DFT results

Compound; Space group; Case; Method; Result; lab value
In1 O1 Sr3; Pm-3m, #221; -; DFT (r2SCAN); a 5.201 Å; -
Al1 Gd1 O3; R-3c, #167; -; DFT (PBEsol); "a 5.284 Å; cell parameter along the c axis 12.69 Å"; -
Ag2 Ca2 F2 Se1 Te1; P4mm, #99; -; hybrid DFT (HSE06); "a 4.098 Å; cell parameter along the c axis 9.429 Å; ρ_calc 5.669 g/cm^3; mean NN distance 2.599 Å; average bond length from Ca to its 4 closest atoms 2.398 Å"; -
Al2 In1 N1 P2; Imm2, #44; indium-site cadmium, 1 in 5; DFT (r2SCAN); "a 3.716 Å; lattice parameter b 11.08 Å; cell parameter along the c axis 5.333 Å; avg. dopant–NN distance (4 neighbors) 2.447 Å; volumetric strain based on volume per atom 0.070 %"; -
Fe1 H6 Th1; R-3m, #166; thorium-site lutetium, 1 in 4; DFT (PBEsol); "a 4.353 Å; cell parameter along the c axis 10.66 Å; avg. dopant–NN distance (12 neighbors) 2.346 Å; volumetric strain based on volume per atom -1.675 %"; -
S5 Se5 Sn4 Ti1; -; two-dimensional crystal; DFT (r2SCAN); "a 3.718 Å; lattice parameter b 16.23 Å; out-of-plane distance between the outermost atoms 3.194 Å"; -
B1 H4 Li1; Ama2, #40; -; DFT (PBEsol); "a 6.181 Å; lattice parameter b 5.612 Å; cell parameter along the c axis 5.564 Å"; -
ordered NbW0.5Mo0.5; P4/mmm, #123; -; DFT (r2SCAN); "a 3.221 Å; cell parameter along the c axis 6.449 Å; ρ_calc 11.55 g/cm^3; mean NN distance 2.789 Å; shortest nearest-neighbor distance 2.787 Å"; -
chalcopyrite CuGaS2; I-42d; -; DFT (r2SCAN); "a 5.321 Å; cell parameter along the c axis 10.51 Å"; a = 5.348, c = 10.483 Å (chalcopyrite)
Ba2Pt2Al; R-3m; -; DFT (r2SCAN); "a 4.379 Å; cell parameter along the c axis 30.12 Å; ρ_calc 6.889 g/cm^3; mean NN distance 2.861 Å; shortest nearest-neighbor distance 2.610 Å"; -
HfNb4MoN6; R3; C substituting for N (site 1 of 2), 8.33% C; DFT (r2SCAN); "a 5.167 Å; cell parameter along the c axis 16.69 Å; avg. dopant–NN distance (6 neighbors) 2.202 Å; volumetric strain based on volume per atom 0.322 %"; -
Bi8 Se3; C2/m, #12; selenium-site sulfur (6-fold site), 1 in 9; rVV10; "a 7.722 Å; lattice parameter b 4.447 Å; cell parameter along the c axis 21.61 Å; avg. dopant–NN distance (6 neighbors) 3.087 Å; volumetric strain based on volume per atom -0.574 %"; -
Sb1 Te1; P-3m1, #164; antimony-site arsenic (site 1 of 3), 1 in 24; r2SCAN+D3(BJ); "a 4.285 Å; cell parameter along the c axis 24.22 Å; avg. dopant–NN distance (6 neighbors) 3.000 Å; volumetric strain based on volume per atom -0.582 %"; -
Y6BiO12; R-3; N substituting for O (4-fold site), 4.17% N; DFT (r2SCAN); "a 9.963 Å; cell parameter along the c axis 9.378 Å; avg. dopant–NN distance (4 neighbors) 2.157 Å; volumetric strain based on volume per atom 0.933 %"; -
Co1 La8 Rh5; I-4, #82; -; DFT (r2SCAN); "a 8.905 Å; cell parameter along the c axis 9.037 Å"; -
tetragonal double perovskite Cs2AgAuCl6; -; -; DFT (r2SCAN); "a 7.321 Å; cell parameter along the c axis 11.18 Å"; a = 7.39, c = 11.03 Å (K7_6)
kesterite-type Cu2ZnGeS4; -; germanium-site cadmium, 1 in 4; DFT (r2SCAN); "a 5.311 Å; cell parameter along the c axis 10.70 Å; avg. dopant–NN distance (4 neighbors) 2.480 Å; volumetric strain based on volume per atom 1.753 %"; -
YPt2Ge; Pnma; Si substituting for Ge, 1 in 8; DFT (r2SCAN); "a 7.354 Å; lattice parameter b 7.033 Å; cell parameter along the c axis 5.609 Å; avg. dopant–NN distance (9 neighbors) 2.679 Å; volumetric strain based on volume per atom -0.506 %"; -
wurtzite GaP; P63mc; -; DFT (r2SCAN); "a 3.842 Å; cell parameter along the c axis 6.332 Å"; GaP (P63mc): a = 3.839, c = 6.34 Å (nanostructure, powder X-ray diffraction)
Ge5 Se5 Sn1 Te1; P3m1, #156; -; DFT (PBEsol); "a 4.005 Å; cell parameter along the c axis 20.09 Å"; -
Cu2 In1 S2 Se1; Cc, #9; -; DFT (r2SCAN); "a 6.779 Å; lattice parameter b 11.66 Å; cell parameter along the c axis 6.743 Å; ρ_calc 5.115 g/cm^3; mean NN distance 2.324 Å; lattice parameter β (conventional cell) 110.3 deg"; -
Al1 S2 Sn1; I4/mcm, #140; -; DFT (r2SCAN); "a 7.868 Å; cell parameter along the c axis 6.165 Å; ρ_calc 3.652 g/cm^3; mean NN distance 2.461 Å; shortest nearest-neighbor distance 2.285 Å"; -
ordered Mg0.25Cd0.25Zn0.5S; P3m1, #156; cadmium-site silver, 1 in 4; DFT (r2SCAN); "a 3.910 Å; cell parameter along the c axis 13.01 Å; avg. dopant–NN distance (4 neighbors) 2.475 Å; volumetric strain based on volume per atom -0.884 %"; -
Al2 Fe3 Ga1; P4/mmm, #123; iron-site manganese (14-fold site), 1 in 12; DFT (PBEsol); "a 2.860 Å; cell parameter along the c axis 8.533 Å; avg. dopant–NN distance (14 neighbors) 2.661 Å; volumetric strain based on volume per atom 0.734 %"; -
TiMo3; Fm-3m; -; DFT (r2SCAN); "a 6.290 Å; ρ_calc 8.959 g/cm^3; mean NN distance 2.724 Å; shortest nearest-neighbor distance 2.724 Å"; -
ordered Cd0.8Hg0.2S0.2Te0.8; R3m, #160; -; hybrid DFT (HSE06); "a 4.548 Å; cell parameter along the c axis 55.70 Å; ρ_calc 5.955 g/cm^3; mean NN distance 2.750 Å; shortest nearest-neighbor distance 2.550 Å"; -
O2 Si1; C2/c, #15; silicon-site rhenium (site 1 of 2), 1 in 18; hybrid DFT (HSE06); "a 14.07 Å; lattice parameter b 5.040 Å; cell parameter along the c axis 8.770 Å; avg. dopant–NN distance (4 neighbors) 1.872 Å; volumetric strain based on volume per atom 1.706 %"; -
Pt2 Sn3; P6_3/mmc, #194; tin-site lutetium (10-fold site), 4.17% Lu; DFT (r2SCAN); "a 4.376 Å; cell parameter along the c axis 13.05 Å; avg. dopant–NN distance (10 neighbors) 3.063 Å; volumetric strain based on volume per atom 0.222 %"; -
zeta′-Au5Sn; -; -; DFT (r2SCAN); "a 5.132 Å; cell parameter along the c axis 14.53 Å; ρ_calc 16.59 g/cm^3; mean NN distance 2.932 Å; average bond length from Au to its 12 closest atoms 2.964 Å"; a = 5.092, c = 14.333 Å (diffraction), density = 16300 kg/m³ (ζ')
MoPtNi2; Pnma; -; DFT (r2SCAN); "a 9.258 Å; lattice parameter b 4.305 Å; cell parameter along the c axis 5.149 Å"; -
Co1 F5 Y1; C2/c, #15; -; DFT (r2SCAN); "a 8.956 Å; lattice parameter b 6.666 Å; cell parameter along the c axis 7.492 Å"; -
LiAuBr2; R-3m; -; DFT (PBEsol); "a 3.955 Å; cell parameter along the c axis 22.86 Å; ρ_calc 5.852 g/cm^3; mean NN distance 2.479 Å; average bond length from Li to its 6 closest atoms 2.676 Å"; -